[HSEsol] indium monosulfide (I4/mmm, no. 139): average volume per atom = 22 Å³/atom [experimental value: InS (Pnnm): volume = 23.29 Å³/atom (diffraction)]
[HSE06] Ba3SrSi8O8N8 (P1): magnetic moment per atom = 0.0 μ_B/atom
[r2SCAN+rVV10, averaged at 300 K] Mg2CdS3 (Cc): avg. mh* = 1.41 m0
[HSE06] Mg2HgS3 (Fdd2, no. 43): calculated minimum direct band gap = 2.75 eV, calculated band gap including spin-orbit coupling = 2.74 eV
[r2SCAN+U] LuY7Cr8Te8O48 (P-1, no. 2): calculated density = 5.66 g/cm³, energy above the convex hull of competing phases = -1 meV atom⁻¹
[r²SCAN] Pd7Cd4Ga6 (Im-3m, no. 229): magnetic moment per atom = 0.0 μ_B/atom
[r2SCAN+rVV10] La6Ge2AsTe3 (C2/m): calculated E_gap = 0.0 eV
[RPBE] PrNb2Ir2 (I4/mmm, no. 139), compare: mixture (remark: 4f levels left out): RPBE equilibrium volume = 21.61 Å³/atom, ΔEf (RPBE) = -0.558 eV/atom
[r²SCAN] Au2InBi (Pm, no. 6): B0 = 80 GPa
[r2SCAN+rVV10] Na2Mg3I8 (R-3m): magnetic moment per atom = 0.0 μ_B/atom
[r2SCAN+rVV10] SrPdF5 (C2/c, no. 15): B0 = 52 GPa
[r²SCAN] LuMn6Ge6 (P6/mmm, no. 191): ΔEf = -0.3 eV/atom
[an optimally tuned hybrid (PBE-based, with a spin-orbit correction)] hafnium triselenide (P2_1/m, no. 11): calculated band gap indirectness (E_dir − Eg) from the optimally tuned hybrid = 0.40 eV
[PBEsol] Ru7B3 (P63mc), (10-10) surface: surface energy γ = 2.9 J/m²
[r²SCAN] Fe3In (Pm-3m, no. 221): B0 = 132 GPa
[rev-vdW-DF2] ZrNb2Te6 (P-31m, no. 162): magnetic moment per atom = 0.0 μ_B/atom
[r²SCAN] Ba2Zr2Si3O12 (P213): calculated minimum direct band gap = 5.09 eV
[GW (G₀W₀@r2SCAN)] Na2Pd3O4 (Immm, no. 71): calculated E_gap = 1.5 eV
[r2SCAN+rVV10] (11-1)-oriented titanium(IV) nitrate surface (P2_1/c, no. 14): surface energy γ = 0.1 J/m²
[r²SCAN] nickel trifluoride (R-3, no. 148): ΔEf = -2.0 eV/atom
[r²SCAN] CoNi2 (Immm, no. 71), neutral Ni vacancy (V_{Ni}): total magnetic moment difference (cell with one vacancy minus perfect cell) = -0.33 μ_B
[r²SCAN] MgNb2O6 (P21/c): ΔEf = -3.0 eV/atom [experimental value: MgNb2O6 (Pbcn): formation enthalpy = -2576 kJ/mol, or -2.966 eV/atom (powder, DSC heat of reaction of MgO with Nb2O5)]
[r²SCAN] (102)-oriented LaMgNi2 surface (Pnma, no. 62), non-spin-polarized: work function Φ = 2.7 eV
[r2SCAN+U+rVV10] AuScO2 (P6_3/mmc, no. 194): calculated density = 8.33 g/cm³